Computed values

L12 Fe3Ga [Pm-3m], Nb substituting for Ga, 1 in 8 / PBEsol+DMFT / largest screened d-shell local moment in the paramagnetic phase: 1.797 Bohr magnetons / maximum instantaneous local moment of a d shell: 2.328 Bohr magnetons
WAlO4 [C2/m], O-site Br (BrO) (site 2 of 3), 1 in 24 / BEEF-vdW / total spin magnetic moment of the cell: 1.001 Bohr magnetons / highest spin magnetic moment among all atomic sites: 0.285 Bohr magnetons
IrSn2 [Fm-3m], Sn-site Be (BeSn), 6.25% Be / DFT (LDA) / electronic DOS in a window of about ±0.4 eV centered on the Fermi energy: 0.489 states/eV per atom
Au5Sn [R3] / DFT-r2SCAN / unit-cell edge length a: 10.31 Å / unit cell dimension c: 14.38 Å [expt.: a = 5.092, c = 14.333 Å (trigonal, literature experimental structure)]
K2LiAlP2 [Ibam] / DFT-PBEsol / conduction-band effective mass: 0.53 m_0
AcScO3 [R-3c], neutral Ac vacancy defect (VAc), 40-atom cell / DFT-r2SCAN / total spin magnetic moment of the cell: 3 Bohr magnetons / highest spin magnetic moment among all atomic sites: 0.227 Bohr magnetons
SrBi2O6 [P-31m], Bi-site Ru (RuBi), 6.25% Ru / DFT-PBEsol / calculated energy gap between occupied and unoccupied states: 0.388 eV
Cd2HgS2Se [Cmc21], (100)-oriented surface, 12.6 Å film / HISS / ionization energy: 6.59 eV
MgZn7S5Se3 [Cm], As substituting for S (site 3 of 5), 1 in 10 / r2SCAN+D3(BJ)-ATM / ΔE_sub: 2.55 eV
Ir4Co6NiPtAl4 [Fmmm] / DFT-r2SCAN (remark: doubtful) / E_f: -0.35 eV per atom
Na2LaSbTe2S2 [P2/m] / DFT (LDA) / calculated VBM–CBM gap: 1.11 eV
YAlSi2 [P-3m1], (10-11) surface, 13.5 Å film / DFT-r2SCAN / E_vac − EF: 4.33 eV
ordered PbS0.75Se0.25 [P2/m], neutral Se-on-S antisite (SeS) (site 2 of 3), 32-atom cell / DFT-HSE06 / calculated largest eigenvalue gap in the neighborhood of the Fermi level: 0.745 eV / calculated energy gap between occupied and unoccupied states: 0.745 eV
Sc3InO [Pm-3m] / OFR2 / electronic DOS in a window of about ±0.4 eV centered on the Fermi energy: 0.723 states/eV per atom
Au2AgZn [P4/mmm] / WC (remark: doubtful: it includes the strain energy of another functional's geometry) / E_f: -0.16 eV per atom
RhAu2Zn3 [P4/mmm], neutral Zn vacancy defect (VZn) (14-fold site), 24-atom cell, from the pure elements / PET-OMAD-S (machine-learned potential) / formation energy: 0.86 eV